DFT results

* hexagonal HfAuGe (P6̄2m), under an applied pressure of 2 GPa: DFT-PBEsol volume 17.5 Å³/atom
* orthorhombic Mn₆Pt₅Cu (Pmmm), under biaxial strain of -1.6% in the (010) plane: MACE-MPA-0 (machine-learned potential) volume 14.6 Å³/atom
* trigonal AlBN₂ (P3̄m1): PBE+D3(BJ) volume 12.3 Å³/atom
* TiVO3 (R3c), at 5 GPa: PET-OMat-S (machine-learned potential) volume 10.6 Å³/atom
* tetragonal rutile tin dioxide, under biaxial strain of -1.2% in the (110) plane: DFT-PBE volume 12.4 Å³/atom; vs experiment: unstrained SnO2 (P42/mnm): volume 11.97 Å³/atom (diffraction)
* hexagonal titanium dioxide (P6₂22): Buckingham (force field) volume 21.4 Å³/atom; vs experiment: TiO2 (P42/mnm): volume 10.39 Å³/atom (diffraction)
* trigonal Al₂NP (P3̄m1): DFT (LDA) volume 16.3 Å³/atom
* NaCl-type sodium bromide, +3% strain applied along the [001] axis: DFT-PBE volume 27.8 Å³/atom; vs experiment: unstrained NaBr (Fm-3m): volume 26.65 Å³/atom (305 K, diffraction)
* Li2ScNbRh4 (R-3m): DFT-PBE volume 14.7 Å³/atom
* tetragonal lithium zinc thiophosphate (I4̄), under an applied pressure of 2 GPa: DFT-PBE volume 20.7 Å³/atom; vs experiment: LiZnPS4 (I-4) at ambient pressure: volume 20.96 Å³/atom (diffraction)
* rhombohedral InGaO₃ (R32): revPBE volume 12.0 Å³/atom; vs experiment: InGaO3 (P63/mmc): volume 11.42 Å³/atom (diffraction)
* orthorhombic TiVGe₂Si₂ (F222), +0.8% strain applied along the [100] axis: DFT-PBE volume 14.5 Å³/atom
* trigonal BaAg₂S₂ (P3̄m1): AM05 volume 23.0 Å³/atom; vs experiment: volume 23.97 Å³/atom (diffraction)
* monoclinic manganese(II) chloride (C2/m), under biaxial strain of -2.4% in the (001) plane: rVV10 volume 22.0 Å³/atom
* rhombohedral TaNbC₂ (R3̄m): optB88-vdW volume 11.4 Å³/atom
* tetragonal calcium titanate (P4mm): DFT-PBE volume 12.8 Å³/atom; vs experiment: CaTiO3 (Pnma): volume 11.18 Å³/atom (diffraction)
* V2O5 (I4/mmm): DFT-PBEsol volume 15.2 Å³/atom; vs experiment: V2O5 (Pmmn): volume 12.65 Å³/atom (diffraction)
* KSbSe2 (P2/c), -1.5% biaxial strain in the (100) plane: PET-MAD-S 1.6 (machine-learned potential) volume 32.6 Å³/atom; vs experiment: unstrained KSbSe2 (P-1): volume 30.48 Å³/atom (diffraction)
* orthorhombic Fe₃CoPd₄Ni₄ (Pmm2), under biaxial strain of +1.6% in the (001) plane: MACE-MPA-0 (machine-learned potential) volume 13.1 Å³/atom
* hcp zinc, under biaxial strain of +1.5% in the (112̄0) plane: DFT-PBEsol volume 14.4 Å³/atom; vs experiment: unstrained Zn (P63/mmc): volume 15.21 Å³/atom (diffraction)
* Mn2AlP2 (Cmmm): MACE-MPA-0 (machine-learned potential) (remark: doubtful: it relaxed to a cell whose proportions differ from the given one's by over 8%) volume 14.6 Å³/atom
* Nb2Se5 (I4/mmm), at 2 GPa: DFT-PBEsol volume 37.1 Å³/atom
* monoclinic AgCu₂Sn (Pm), +0.8% strain applied along the [010] axis: DFT (LDA) volume 14.8 Å³/atom
* SrPdZnGe2 (I-4m2), +3% uniaxial strain along [100]: DFT-PBEsol volume 19.7 Å³/atom